1. BaBiScHfO6 [F-43m]: DFT (r2SCAN) density 7.91 g/cm³, energy above competing phases 211 meV/atom, cohesive energy 6.08 eV/atom
2. F$_2$OU [Cmcm]: DFT (r2SCAN) (remark: the magnetic order is undecided) magnetic moment 0.5 μB/atom
3. yttrium monohydride (YH) [P-3m1]: DFT (PBE) magnetic moment 0.0 μB/atom
4. KAgPdF6 [P3m1]: DD-r2SCANH with spin-orbit coupling excess of the least direct gap over the band gap by DD-r2SCANH 0.09 eV
5. I$_6$PbPt$_2$ [C2/m]: r2SCAN+rVV10 formation energy -0.2 eV/atom
6. ScIrGe [Pnma]: DFT (r2SCAN) volume 17 Å³/atom
7. H$_3$PS [R3m]: r2SCAN+D4 formation energy -0.1 eV/atom
8. Br$_2$Cl$_2$CsRe [C2/c]: r2SCAN+rVV10 largest altermagnetic splitting 0.16 eV, mean altermagnetic splitting 0.037 eV, lead of the best altermagnetic order over the best other 1.6 meV per magnetic atom
9. Y3CoPd2Pb3 [P-62m]: DFT (r2SCAN) volume 22 Å³/atom
10. AcLaMo$_2$N$_6$ [Pc]: r2SCAN+D4 calculated band gap 1.4 eV
11. C$_2$N$_2$NaRh [Cm]: DFT (r2SCAN) volume 16 Å³/atom
12. NaSe$_6$Zr$_3$ [R-3]: r2SCAN+rVV10 magnetic moment 0.0 μB/atom
13. La2FeAlO6 [Cmmm]: r2SCAN+U calculated band gap 2.8 eV
14. Sr2CrMoO6 [P21/c]: r2SCAN+U magnetic moment 0.2 μB/atom
15. N$_5$U$_4$Zr [I4/m]: DFT (r2SCAN) density 13.15 g/cm³, energy above competing phases 31 meV/atom, cohesive energy 6.74 eV/atom
16. LaNi2B2 [I4/mmm], no spin: DFT (r2SCAN) volume 13 Å³/atom
17. MnSbS2Br [C2/m]: DFT (PBE) calculated least direct gap 1.14 eV
18. YSc2Ir [Pnma]: DFT (r2SCAN) magnetic moment 0.1 μB/atom
19. GeIn$_2$Na$_2$S$_6$ [I-42d], compare: mixture: DFT (PBE) volume in PBE 27.66 Å³ per atom, formation energy in PBE -0.737 eV per atom [lab value: GeIn2Na2S6 (Cc): volume 25.07 Å³/atom (293 K, diffraction)]
20. Cl$_3$CsSc [P6$_3$/mmc]: DFT (PBE) formation energy -2.0 eV/atom
21. MgZn2Se3 [I-4m2]: an optimally tuned hybrid (PBE-based, with a spin-orbit correction) calculated excess of the least direct gap over the band gap, by the optimally tuned hybrid 0.00 eV
22. Ir$_5$Os$_4$Pt$_3$Ta$_4$ [P-42m]: DFT (PBE) density 20.65 g/cm³, cohesive energy 7.99 eV/atom, states at Fermi level 0.47 per eV per atom
23. Cl$_3$NaPb [Pnma]: r2SCAN+rVV10 density 4.62 g/cm³, cohesive energy 3.34 eV/atom
24. FePtSb$_4$ [P2/m]: DFT (r2SCAN) volume 22 Å³/atom